Calculated properties

Task: estimate the SevenNet-l3i5 (machine-learned potential) result for ZrScFe7 (No. 8).
Answer: cell volume per atom 13.6 Å³ per atom

Task: estimate the DFT (r2SCAN) result for MgGeTl2In2O8 (Cm).
Answer: mean first-shell distance at the Tl site 2.428 angstrom

Q: What does rev-vdW-DF2 give for NTe (No. 63)?
A: The cell volume per atom is 19.1 Å³ per atom.

Task: estimate the LAK result for MnAu5 (No. 65) (remark: doubtful: it includes the strain energy of another functional's geometry).
Answer: E_f -0.08 eV per atom

Q: What does SevenNet-l3i5 (machine-learned potential) give for CaGa2Sb (P4/mmm)?
A: The C44 is 15.58 GPa, the polycrystalline Poisson's ratio ν (Hill average) is 0.370, the isotropic aggregate VP is 3.373 km/s, the transverse elastic wave velocity in the polycrystal is 1.532 km/s and the Debye temperature from elastic constants is 178.5 K.

Task: estimate the HSE12 result for Ba2AuNiSb2 (No. 187).
Answer: cell volume per atom 29.8 Å³ per atom

In the lab, ZrS3 (P21/m) at ambient pressure shows a hole mass of 0.49 m_e (along a, nano-ARPES).
Task: estimate the r2SCAN+D3(BJ) result for zirconium trisulphide (No. 63) (under an applied pressure of 4.5 GPa) (remark: doubtful).
Answer: hole effective mass mh* harmonically averaged over directions 1.396 mₑ

Task: estimate the HSE06+D3 result for C6H4O4 (No. 14).
Answer: computed energy band gap 3.83 eV

Task: estimate the DFT-PBEsol result for Na2CoF2Cl2 (No. 12) (up-down-up-down spin configuration) (remark: doubtful: the cells may be in different spin or electronic states, so their differences needn't come from the stated change).
Answer: relative energy vs. the run started with all spins parallel -41.72 meV per Co atom

Q: What does DFT (r2SCAN) give for Si3GeC6 (No. 8)?
A: The cell volume per atom is 9.9 Å³ per atom.

Q: What does hybrid DFT (HSE06) give for Al5N4As (No. 166)?
A: The density of states within about 0.2 eV of the Fermi energy is 0.087 states/eV per atom.

Task: estimate the B3LYP result for Mg2Hg2S3Se (No. 160).
Answer: computed energy band gap 1.48 eV

Task: estimate the MACE-MPA-0 (machine-learned potential) result for Hf2SSeTe2 (No. 25).
Answer: cell volume per atom 29.4 Å³ per atom

Task: estimate the MS0 result for carbon diselenide (No. 164) (remark: doubtful: it includes the strain energy of another functional's geometry).
Answer: total-energy difference E − E_Pbcn 775.1 meV/atom

Task: estimate the hybrid DFT (HSE06) result for ZrTi3Pt4In2Sb2 (No. 5) (remark: doubtful).
Answer: electron effective mass 1.27 mₑ

Q: What does DFT (LDA) give for PbTe (F-43m) (on the lattice of HgTe)?
A: The density of states within about 0.2 eV of the Fermi energy is 0.319 states/eV per atom, the average Fermi velocity is 5.624 10⁵ m/s, the C11 is 57.77 GPa, the C12 is 105.9 GPa and the C44 is -59.51 GPa.

Task: estimate the DFT (r2SCAN) result for PrMnTiSn2 (No. 119) (remark: doubtful).
Answer: magnetic moment 0.92 μB/atom

Q: What does hybrid DFT (HSE06) give for CsNa2SbSe4 (No. 121) ([100] axis strained uniaxially by -0.8%)?
A: The computed lowest direct bandgap is 2.735 eV, the hole effective mass mh* harmonically averaged over directions is 1.636 mₑ, the strain energy Es is 0.212 meV/atom and the uniaxial tensile stress (negative in compression) is -0.207 GPa.

Q: What does hybrid DFT (HSE06) give for Au6In2Sb (C2/m)?
A: The cell volume per atom is 19.8 Å³ per atom.

Task: estimate the DFT-PBEsol result for Pd6AgAl2 (No. 69).
Answer: unit-cell edge length a 4.125 angstrom, b-axis lattice constant 10.27 angstrom, cell length c 12.33 angstrom, ρ 10.18 g/cm^3 and average nearest-neighbour interatomic distance 2.601 angstrom

Q: What does hybrid DFT (HSE06) give for MgPb2 (No. 62)?
A: The computed energy band gap is 0.00 eV.

Task: estimate the DFT-PBEsol result for Ti6PdSn (No. 143).
Answer: E_f -0.39 eV per atom

Task: estimate the DFT (LDA) result for Ag8Pd (No. 164).
Answer: density of states within about 0.2 eV of the Fermi energy 0.303 states/eV per atom

Task: estimate the DFT (r2SCAN) result for TaWMo2Co12 (P-6m2) (remark: doubtful: it includes the strain energy of another functional's geometry).
Answer: E_f 0.05 eV per atom

Q: What does BEEF-vdW give for MnSnS4 (No. 10) ((010)-layered antiferromagnetic order)?
A: The maximum local spin moment is 2.945 Bohr magnetons.

In the lab, unstrained Fe2O3 (R-3c) shows a volume of 10.04 Å³/atom (diffraction).
Task: estimate the MACE-MPA-0 (machine-learned potential) result for post-perovskite Fe2O3 (Cmcm) (-0.8% biaxial strain in the (001) plane).
Answer: cell volume per atom 10.0 Å³ per atom

Q: What does PBEsol+DMFT give for CdFeRh4Al2 (P4/mmm)?
A: The highest long-lived on-site d-electron moment in the paramagnetic (PM) phase is 3.011 Bohr magnetons and the largest unscreened (instantaneous) d-shell local moment is 3.140 Bohr magnetons.

Q: What does hybrid DFT (HSE06) give for Ge3Bi2Te6 (R3m) (+0.75% uniaxial strain along [11-20])?
A: The density of states within about 0.4 eV of the Fermi energy is 0.174 states/eV per atom.

When unstrained RbF (Fm-3m) is measured, the electronic permittivity is 1.93 and the refractive index is 1.398 (at 589.3 nm, immersion method).
Q: What does DFT-PBEsol give for B1 rubidium fluoride ([110] axis strained uniaxially by -2%)?
A: The lowest zone-center optical phonon frequency (negative if imaginary) is 143.6 1/cm, the mean electronic dielectric constant ε∞ is 2.149 and the direction-averaged n(0) is 1.466.

Q: What does hybrid DFT (HSE06) give for Y2AuMg (No. 225) ((111) plane strained biaxially by +2%, remaining dimensions unchanged)?
A: The computed energy band gap is 0.00 eV.

Experiment gives InP (F-43m) a longitudinal speed of sound of 5.13 km/s. Experiment gives InP (sphalerite, F-43m) a Debye temperature of 412 K (140 K, calorimetric, from heat capacity at the stated temperature). Experiment gives InP (zincblende, F-43m) a Poisson's ratio of 0.37 (single crystal, 300 K, stress and strain within (111) plane, derived from measured elastic constants, ultrasound velocity) and a transverse speed of sound of 3.1 km/s (300 K).
Q: What does DFT-PBEsol give for rock-salt InP (Fm-3m)?
A: The C44 is 28.17 GPa, the polycrystalline Poisson's ratio ν (Hill average) is 0.299, the isotropic aggregate VP is 4.857 km/s, the transverse elastic wave velocity in the polycrystal is 2.603 km/s and the Debye temperature from elastic constants is 317.6 K.

Task: estimate the DFT (r2SCAN) result for FePdNi6 (No. 123).
Answer: bulk modulus 207 GPa